Computed values

compound	symmetry	case	functional	remark	result	experiment
MnNi5	C2/m	-	DFT (PBEsol)	-	mean distance from the Mn site to its 12 nearest neighbours 2.471 Å	-
B13N2	R-3m	-	DFT (PBEsol)	-	volume 7.1 Å³ per atom	volume 7.00 Å³/atom (297 K, diffraction)
ordered Ta0.5Nb0.5C	C2/m	-	rVV10	-	density of states within about 0.4 eV of the Fermi level 0.347 states/eV per atom	-
Ti2PdAg	Fm-3m	-	r2SCAN-L	-	volume 16.9 Å³ per atom	-
CaIn4As2	C2/m	-	DFT (PBEsol)	-	formation energy -0.28 eV per atom	-
C10H16N2O3S4	C2/c	-	rVV10	without LO-TO splitting	highest zone-center phonon 3139 cm⁻¹	-
Y8GaSb3Te4	R-3m	-	DFT (PBEsol)	-	formation energy -1.26 eV per atom	-
HfCoGe2	P4/nmm	-	SevenNet-0 (machine-learned potential)	-	bulk modulus 117 GPa	-
C30H15IN9	P1	-	DFT-LDA	-	largest spin moment on one atom 0.000 μB	-
VNbFe4	F-43m	cell parameters taken from VReFe4	r2SCAN meta-GGA	doubtful: the cells may be in different spin or electronic states, so their differences needn't come from the stated change	elastic constant C44 120.4 GPa; largest spin moment on one atom 2.288 μB	-
Pd6InSb	P4/mmm	-	TPSS	-	density of states within about 0.2 eV of the Fermi level 0.333 states/eV per atom	-
TaNiAgAl	F-43m	-	HSE12	-	volume 14.8 Å³ per atom	-